Simulation summary

We ran DFT (r2SCAN) on CsLiMoO4 [I-4] and found that its high-frequency dielectric constant is 2.58. Experimentally, CsLiMoO4 (cubic, point group -43m, F-43m) has an electronic permittivity of 2.468 (single crystal, prism coupling with Sellmeier fit).
When PbTlF3 [R3c] is calculated with DFT (r2SCAN), the theoretical density is 7.86 g/cc, the decomposition energy (negative if stable) is 26 meV/atom and the cohesive energy of the solid is 3.77 eV atom⁻¹.
When Pr2CuIn [Fm-3m] is calculated with DFT (r2SCAN) (remark: 4f moments left out; the magnetic order is undecided), the total magnetic moment per atom is 0.1 Bohr magnetons per atom.
When Nb10Ba3O20 [P2/m] is calculated with DFT (r2SCAN), the calculated VBM–CBM gap is 0.0 eV.
When TiNI [P42/nmc] is calculated with r2SCAN+D4, the theoretical density is 4.94 g/cc.
We ran an independent-particle absorption spectrum (r2SCAN, shifted to HSE06's gap) on perovskite cesium cadmium fluoride (gap: HSE06, wavelength: 589, thickness: 500) and found that its calculated absorption onset offset E_onset − E_g is 1.30 eV and its variation of the optical absorption onset with polarisation is 0.00 eV.
We ran DFT (r2SCAN) on Tl9Te7 [C2/m] and found that its ΔE_f is -0.3 eV atom⁻¹.
When Na3KS4 [Pmm2] is calculated with DFT (r2SCAN), the calculated minimum vertical gap between the valence and conduction bands is 1.71 eV.